DFT results

crystal & space group & case & theory & mean atomic volume [Å³ per atom] & measured \\
\hline
1T-SnSe₂ & - & - & rev-vdW-DF2 & 26.3 & volume = 25.64 Å³/atom (diffraction) \\
B1 ZnS & - & - & PET-OMAD-S (machine-learned potential) & 15.8 & ZnS (P63mc): volume = 19.81 Å³/atom (diffraction) \\
orthorhombic CoZnSn & Amm2, No. 38 & - & PBEsol & 16.4 & - \\
A15 V₃Ir & - & - & PBEsol & 13.2 & volume = 13.70 Å³/atom (diffraction) \\
monoclinic HfZrCSi & Pm, No. 6 & - & PBEsol & 15.2 & - \\
tetragonal Co₂AgSn & P4/mmm, No. 123 & - & MACE-MPA-0 (machine-learned potential) & 14.7 & - \\
hexagonal TaMoC₂ & P6̄m2, No. 187 & SL with (m, n) = (4, 4) & MACE-MPA-0 (machine-learned potential) & 10.9 & - \\
trigonal Zr₂PdAuGa₂ & P3̄m1, No. 164 & SL with (m, n) = (2, 2) & HSE06 & 17.7 & - \\
tetragonal BaPbTi₂S₆ & P4/mmm, No. 123 & SL with (m, n) = (2, 2) & PET-MAD-S 1.6 (machine-learned potential) & 22.0 & - \\
trigonal Sc₂BiSb & P3m1, No. 156 & SL with (m, n) = (4, 4) & r²SCAN & 26.6 & - \\
Au6CuPdIn2 & P3m1 & 2 + 2 superlattice & PET-OMat-S (machine-learned potential) & 20.1 & - \\
trigonal Ag₂Au & P3̄m1, No. 164 & - & PBEsol & 16.7 & - \\
MnFeB & P4/mbm & 1 + 1 superlattice & PET-OMat-S (machine-learned potential) & 8.9 & - \\
monoclinic Ta₂NbMo₃ & C2/m, No. 12 & - & PET-MAD-S 1.6 (machine-learned potential) & 16.8 & - \\
SrAuSn2 & Cmcm & - & N12 & 27.1 & - \\
GeS2 & P42/nmc & - & rev-vdW-DF2 & 22.2 & GeS2 (I-42d): volume = 22.88 Å³/atom (diffraction) \\
orthorhombic VRuCoPt & Pmmm, No. 47 & - & r²SCAN & 12.9 & - \\
BaSrO2 & P-3m1 & 2 + 2 superlattice & r²SCAN & 18.7 & - \\
Ti6SnPb & F4132 & 2 + 2 superlattice & MACE-MPA-0 (machine-learned potential) & 18.2 & - \\
orthorhombic NiRuAl₃ & Cmme, No. 67 & SL with (m, n) = (2, 2) & BEEF-vdW & 13.4 & - \\
orthorhombic WRh₂Ni & Amm2, No. 38 & - & PBEsol & 13.2 & - \\
monoclinic LaZrCo₂SiGe & P2/c, No. 13 & SL with (m, n) = (2, 2) & r²SCAN & 17.9 & - \\
tetragonal Ti₂Fe₂Ir₂AlGa & P4̄m2, No. 115 & SL with (m, n) = (1, 1) & PBEsol & 13.0 & - \\
trigonal ordered Ta₀.₅Nb₀.₅Te₂ & P3m1, No. 156 & SL with (m, n) = (2, 2) & rVV10 & 27.9 & - \\
Rb2ZrI3Br3 & R-3m & 2 + 2 superlattice & LDA & 33.9 & - \\
Y2AlSn2 & Immm & - & PBEsol & 24.7 & - \\
NbMoN2 & P63/mmc & - & TM & 10.4 & - \\
orthorhombic InGaAsSb & P222₁, No. 17 & - & r²SCAN & 28.7 & - \\
cubic perovskite BaNbO3 & Pm-3m & - & BEEF-vdW & 14.1 & volume = 13.18 Å³/atom (diffraction) \\
trigonal Ti₄AlGaO₂ & P3̄m1, No. 164 & SL with (m, n) = (2, 2) & PBEsol & 12.6 & - \\
hexagonal BaCaHg₂Ge₂ & P6̄m2, No. 187 & SL with (m, n) = (2, 2) & PBEsol & 26.2 & - \\
orthorhombic Ir₂Rh₄Al₃Ga₃ & Pmmm, No. 47 & SL with (m, n) = (2, 2) & PBEsol & 13.4 & - \\